Ga$_{3}$AlBP$_{5}$ (#160)
functional: HISS
calculated smallest direct gap: 1.979 eV

ScMnGe (P-62m)
functional: DFT-r2SCAN
energy of formation: -0.69 eV per atom

Sc$_{2}$Al$_{3}$N$_{5}$ (#44)
functional: DFT-PBEsol
lowest optical phonon at the zone centre (negative if imaginary): 153.2 cm⁻¹
mean electronic relative permittivity: 5.777
long-wavelength refractive index (mean over directions): 2.404

GaTaO$_{4}$ (#12)
functional: vdW-DF
calculated band gap: 4.22 eV
experiment: GaTaO4 (P2/c): band gap = 4.61 eV (powder, diffuse reflectance)